ThAu (Cmcm) was studied in r2SCAN meta-GGA, where its mean atomic volume equals 26.1 Å³ per atom. In4N3Sb (P3m1) (at a pressure of 2 GPa) was studied in r2SCAN meta-GGA, where its density of electronic states g(E) within roughly 0.2 eV on either side of the Fermi level equals 0.206 states/eV per atom. Within DFT (PBEsol), ZrNbFe4 (F-43m) is found to have a magnetic moment of 0.92 Bohr magnetons per atom. Within DFT-LDA, Ba2ZrTiO6 (P4/mmm) is found to have a mean atomic volume of 13.3 Å³ per atom. CaPdCoAs2 (P-4m2) was studied in optB88-vdW, where its magnetic moment equals 0.00 Bohr magnetons per atom. TiNbN2 (R-3m) was studied in MACE-MPA-0 (machine-learned potential), where its heat of formation equals -1.39 eV/atom. InGaAsBi (Pmm2) was studied in RPBE, where its lowest zone-center optical phonon frequency (negative if imaginary) equals 37.78 cm-1. Within DFT (PBE), CoNiCu2 (P3m1) ((0001) in-plane biaxial strain of -2%) is found to have a density of electronic states g(E) within roughly 0.2 eV on either side of the Fermi level of 0.915 states/eV per atom, a mean magnitude of the group velocity on the Fermi surface of 3.184 10⁵ m/s, a spin polarization P close to the Fermi level of -64.00 %, a largest atomic spin magnetic moment of 1.635 μ_B, a ΔE vs. the undeformed cell of 11.01 meV/atom and an average in-plane stress (tensile positive) of -8.037 GPa. Within DFT (PBE), LiCaMg2 (P4/mmm) ((001) in-plane biaxial strain of +3.6%) (remark: doubtful) is found to have a ΔE vs. the undeformed cell of 8.793 meV/atom. CuBiPI (R3m) was studied in DFT-LDA, where its lowest zone-center optical phonon frequency (negative if imaginary) equals 59.55 cm-1. BaSnHf2O6 (Pmm2) was studied in r²SCAN+rVV10 (remark: doubtful: it includes the strain energy of another functional's geometry), where its heat of formation equals -3.32 eV/atom. Within non-SCC DFTB (tight binding), silica (Ima2) ((001) in-plane biaxial strain of +1%) is found to have a ΔE vs. the undeformed cell of 1.439 meV/atom and an average in-plane stress (tensile positive) of 1.377 GPa. Within DFT-LDA, Fe4Co5Pt (Cmmm) (+1% uniaxial strain along [001]) is found to have a density of electronic states g(E) within roughly 0.2 eV on either side of the Fermi level of 1.047 states/eV per atom, a spin polarization P close to the Fermi level of -63.38 % and a largest atomic spin magnetic moment of 2.613 μ_B. BaCdSb2 (I4/mmm) was studied in DFT (PBE), where its ρ_calc equals 6.260 g/cm³, its mean nearest-neighbor separation equals 3.198 Å, its unit-cell parameter a equals 4.604 Å and its avg. NN distance at the Cd site (4 neighbors) equals 2.970 Å. Experiment gives it a density of 6.56 g/cm³ (SrZnBi2 type, single crystal, X-ray density, X-ray diffraction) and a = 4.558, c = 24.16 Å (SrZnBi2 type, single crystal, X-ray diffraction). VAlO3 (R-3) ((0001) in-plane biaxial strain of -4.5%) was studied in DFT (PBEsol), where its magnetic moment equals 0.20 Bohr magnetons per atom. Within DFT (PBE), Er3NiGe2 (Pnma) is found to have a heat of formation of -0.80 eV/atom. Within DFT (PBE), sodium bismuth fluoride (R-3m) is found to have a mean atomic volume of 15.7 Å³ per atom. Within DFT-LDA, InGaAsSb (Pmm2) is found to have a mean atomic volume of 28.0 Å³ per atom. ferroelectric lithium tantalate (R3c) (+1% [11-20] uniaxial strain) was studied in DFT (PBEsol), where its ΔE vs. the undeformed cell equals 0.542 meV/atom and its uniaxial stress (+ tensile, − compressive) equals 2.028 GPa. Al2AsSb (P3m1) was studied in PBEsol+D3, where its heat of formation equals -0.24 eV/atom. manganese arsenide (Pnma) ((001) in-plane biaxial strain of -0.5%) was studied in DFT (PBEsol), where its density of electronic states g(E) within roughly 0.2 eV on either side of the Fermi level equals 0.542 states/eV per atom, its spin polarization P close to the Fermi level equals -39.59 %, its largest atomic spin magnetic moment equals 1.651 μ_B, its ΔE vs. the undeformed cell equals 0.481 meV/atom and its average in-plane stress (tensile positive) equals -1.316 GPa. Experiment gives unstrained MnAs (P63/mmc) an ordered moment of 3.3 μB (for Mn, 4 K, neutron diffraction). Within DFT-LDA, CdMnTe2 (Cm) (+3.6% [010] uniaxial strain) is found to have a magnetic moment of 0.00 Bohr magnetons per atom. Cd6ZnS7 (I-4m2) ((110) in-plane biaxial strain of -3%) was studied in DFT-LDA, where its ε⊥ (normal to the (110) plane) equals 4.309 %. Within DFT (PBE), Al3BSb4 (P-43m) (-3% axial strain along [001] at fixed cross-section) is found to have a mean nearest-neighbor separation of 2.464 Å, a minimum first-shell distance around Sb of 2.351 Å and a longest Sb bond length in the first coordination shell of 2.658 Å.